Simulation summary

V7W2Mo2 (0 0 1) surface in C2/m, 17.1 Å thick layer by PBEsol => electronic density of states near the Fermi level (within about 0.2 eV) 0.959 states/eV per atom
Cd4Zn2Se3Te3 in P3m1, Cu substituting for Cd (site 3 of 4), sublattice concentration 1/12 by r²SCAN => cell parameter a 4.335 Å, c-axis length 21.53 Å, doped-site bond distance d_avg, averaged over the 4 nearest neighbours 2.512 Å, change in cell volume per atom -2.030 %
GaAl4P4As in Cm, (010) surface, 3.9 Å film by r²SCAN => ionization energy 6.13 eV
TiTaRu2 in Cmmm, neutral Ta vacancy defect (next to 8 Ru, 4 Ta and 2 Ti), calculated in a cell of 24 atoms by PBEsol => electronic density of states near the Fermi level (within about 0.4 eV) 0.463 states/eV per atom
PbNbF6 in Fm-3m, (110) surface, 9.4 Å film by r²SCAN (remark: doubtful: a missing or small moment may come from starting with too little spin, or none) => electronic density of states near the Fermi level (within about 0.2 eV) 1.056 states/eV per atom
Sb2Se2Te in R3m, Si substituting for Se (6-fold site), sublattice concentration 1/14 by RS-DDH => computed energy gap between occupied and unoccupied states 0.000 eV
SrGa2O4 in I-42d, neutral Sr interstitial, 28-atom cell, from the pure elements by HSE06 (remark: doubtful: it includes the strain energy of another functional's geometry) => energy of formation 2.98 eV
Rh2PtAl in I-4m2, In substituting for Al, 1 in 8 by r²SCAN => substitution energy 1.22 eV
Au2ZnAl2 (1 0 0) surface in Pmmn, 10.7 Å thick layer by r²SCAN => electronic density of states near the Fermi level (within about 0.2 eV) 0.285 states/eV per atom
Y3CuZn2 (1 0 1) surface in P4/mmm, 13.2 Å thick layer by HSE12 => electronic density of states near the Fermi level (within about 0.2 eV) 0.526 states/eV per atom
MnFe2Ga (0 1 0) surface in Immm, 8.0 Å thick layer by LDA => electronic density of states near the Fermi level (within about 0.2 eV) 1.225 states/eV per atom, DOS spin polarization near E_F -15.40 %, highest spin moment of any atom 3.184 μB
Cr8Ru (1 1 0) surface in I4/mmm, 12.1 Å thick layer by HSE12 => computed energy band gap 0.00 eV
In6GaBi in P4/mmm by PBEsol => cell parameter a 4.822 Å, c-axis length 8.772 Å, ρ 7.878 g/cc, nearest-neighbor distance averaged over all atoms 3.217 Å, mean In–neighbor distance (12 nearest neighbors) 3.310 Å
Al5N3As2 in C2 by HSE06 => volume per atom 14.2 A^3/atom
Ta5W6Mo in Immm by HSE06 => electronic density of states near the Fermi level (within about 0.4 eV) 0.532 states/eV per atom
Ru4Co, (0001) film, about 11 Å thick ({111} on the underlying cubic axes), with Ir for the outermost Ru by r²SCAN => electronic density of states near the Fermi level (within about 0.2 eV) 1.049 states/eV per atom, DOS spin polarization near E_F -0.07 %, highest spin moment of any atom 1.899 μB
PbF3, film with its surfaces parallel to the (001) planes, ~9 Å thick by PBEsol => ionization energy 8.32 eV
ScNiGa2 (0 1 0) surface in Cmcm, 4.7 Å thick layer by PBEsol => electron work function 3.74 eV
SrCu2As2 (1 0 0) surface in P4/nmm, 8.5 Å thick layer by PBEsol => computed energy band gap 0.00 eV; vs experiment: bulk SrCu2As2 (I4/mmm): band gap = 0 eV (a metal, no gap)
K2Na2HgAs2 in R-3m by PET-MAD-S 1.6 (machine-learned potential) => volume per atom 33.5 A^3/atom
ScTi3In3 in P6_3/m by PBEsol => wavenumber of the lowest-lying optical phonon at the Brillouin zone centre (negative if imaginary) 74.94 1/cm
SrCd2Ge2 (1 0 0) surface in I4/mmm, 8.9 Å thick layer by PBEsol => electronic density of states near the Fermi level (within about 0.2 eV) 0.448 states/eV per atom
Cr5Mn in C2/m by PET-OMat-S (machine-learned potential) => polycrystalline shear modulus in the Voigt-Reuss-Hill approximation 113.7 GPa, Hill-averaged Young's modulus 280.6 GPa, polycrystalline Poisson's ratio ν (Hill average) 0.235, longitudinal wave velocity of the polycrystalline aggregate 6.575 km s⁻¹, shear sound speed (polycrystalline) 3.872 km s⁻¹, θ_D from the mean sound velocity 566.0 K
Mg3HgZn4Te8 in P3m1, neutral Zn vacancy defect (site 1 of 4), 48-atom supercell, elemental reference states by r²SCAN+D4 (remark: doubtful: it includes the strain energy of another functional's geometry) => energy of formation 2.94 eV
Sn2Ge6Se7Te in Pm, neutral Ge vacancy defect (site 5 of 6), calculated in a cell of 32 atoms by r²SCAN+rVV10 (remark: doubtful: the cells may differ in a second way, such as a distortion that only some of them made, so their differences needn't come from the stated change) => computed energy gap between occupied and unoccupied states 0.000 eV
pyrochlore Ca2Ta2O7 by HSE12 => computed max. energy gap near E_F 4.332 eV, computed energy gap between occupied and unoccupied states 4.332 eV
BaSr3O4 in Pm-3m, P substituting for O (next to 6 Sr), 1 in 16 by r²SCAN => substitution energy 5.79 eV
Ag2GeS3 in Imm2, (100) surface, 5.7 Å film by PBEsol => computed energy band gap 0.65 eV; vs experiment: bulk Ag2GeS3 (Cmc21): band gap = 2.04 eV (powder, UV-vis diffuse reflectance)
Mg3Sc3Pd2Au in P-62m by HSE12 => electronic density of states near the Fermi level (within about 0.2 eV) 0.610 states/eV per atom
Rh2PdCu9 in P4/mmm by PBEsol => electronic density of states near the Fermi level (within about 0.4 eV) 0.729 states/eV per atom
RbKMgH4 in I4mm, neutral Rb-on-K antisite, 63-atom cell by B1WC => computed max. energy gap near E_F 4.306 eV, computed energy gap between occupied and unoccupied states 4.306 eV
CuCr5Se8 in I-4m2, Co substituting for Cr (4-fold site), sublattice concentration 1/10 by PBEsol => substitution energy 0.55 eV